Calculated properties

Q: What does DFT (r2SCAN) give for Zr2SiN [P6_3/mmc]?
A: The bulk modulus B_0 is 171 GPa.

Q: What does DFT (r2SCAN) give for ScIrAl5 [P4/mmm]?
A: The bulk modulus B_0 is 114 GPa.

Q: What does r²SCAN+rVV10 give for Li2Sn2S3 [C2/c]?
A: The bulk modulus B_0 is 26 GPa.

Task: estimate the r²SCAN+rVV10 result for CuC6N4H6 [P2_1/c].
Answer: bulk modulus B_0 19 GPa

Task: estimate the r²SCAN+rVV10 result for MgAl2Te4 [I-4].
Answer: bulk modulus B_0 32 GPa

Task: estimate the DFT (r2SCAN) result for Ba5Ag6 [Cmmm].
Answer: bulk modulus B_0 24 GPa

Task: estimate the DFT (r2SCAN) result for LaAl3 [Pm-3m].
Answer: bulk modulus B_0 66 GPa
In experiments on LaAl3 (P63/mmc), the bulk modulus is 63 GPa (high-pressure equation of state).

Task: estimate the r²SCAN+rVV10 result for CuNb2S4 [P3m1].
Answer: bulk modulus B_0 70 GPa